rhombohedral AlIn₂N₄Sc in R3m, No. 160 was studied in GGA-PBEsol, where its volume per atom equals 11 Å3/atom.
Within SevenNet-0 (machine-learned potential), monoclinic Cu₇Zn in P2/m, No. 10 is found to have a volume per atom of 12 Å3/atom.
Within vdW-DF-cx, orthorhombic Ba₂O₆TiZr in Pmm2, No. 25 (biaxial ε∥ = +1%, (010) plane) is found to have a calculated band gap of 2.3 eV. Measurements on unstrained Ba2O6TiZr (alloy, Pm-3m) find a band gap of 3.3 eV (diffuse reflectance).
Within GGA-PBEsol, monoclinic CrMo₅N₈Zr₂ in P2/m, No. 10 (at 6 gigapascals) is found to have a volume per atom of 10 Å3/atom.